Computed values

GW (G0W0@PBE) gives YInN<sub>2</sub> in R-3m, No. 166 (lattice fixed to that of ScInN<sub>2</sub>) a calculated minimum direct energy gap of 3.733 eV.
DFT (r2SCAN) predicts that ZrSiC<sub>2</sub> in P3m1, No. 156 (biaxially strained by +1.6% in the (0001) plane, cell otherwise fixed) has a calculated minimum direct energy gap of 1.255 eV.
DFT (r2SCAN) gives marcasite FeTe<sub>2</sub> in Pnnm, No. 58 a calculated minimum direct energy gap of 0.777 eV.
DFT (r2SCAN) gives PbH<sub>2</sub>GeO<sub>4</sub> in I-42d, No. 122 a calculated minimum direct energy gap of 4.528 eV.
DFT-PBE predicts that CsLuC<sub>2</sub>O<sub>6</sub> in C2/c, No. 15 (under an applied pressure of 10 GPa) has a calculated minimum direct energy gap of 4.671 eV.
DFT-PBEsol gives cubic perovskite TlGeI<sub>3</sub> (remark: doubtful: the gap is so narrow that the bands may be crossed or inverted) a calculated minimum direct energy gap of 0.053 eV.
B3LYP predicts that Li<sub>3</sub>VO<sub>4</sub> in Pnma, No. 62 has a calculated minimum direct energy gap of 5.795 eV. Experimentally, Li3VO4 (Pmn21) has an optical gap of 3.87 eV (single crystal, UV-visible transmission edge).
DFT-PBEsol gives Pb<sub>2</sub>SnTiO<sub>6</sub> in Pmm2, No. 25 a calculated minimum direct energy gap of 2.153 eV.
PBE+D3 predicts that SrGeO<sub>3</sub> in R32, No. 155 has a calculated minimum direct energy gap of 1.547 eV. Experimentally, SrGeO3 (cubic perovskite, Pm-3m) has a smallest direct gap of 3.5 eV.
HSE06@PBE predicts that ordered NaTa<sub>0.5</sub>Nb<sub>0.5</sub>O<sub>3</sub> in R3, No. 146 (+3% equibiaxial strain in (0001)) has a calculated minimum direct energy gap of 4.439 eV.
DFT-PBE gives Zn3Ga2O6 in R3m a calculated minimum direct energy gap of 0.879 eV.
DFT (r2SCAN) gives Sr<sub>2</sub>PbTiO<sub>6</sub> in I4/m, No. 87 a calculated minimum direct energy gap of 2.202 eV.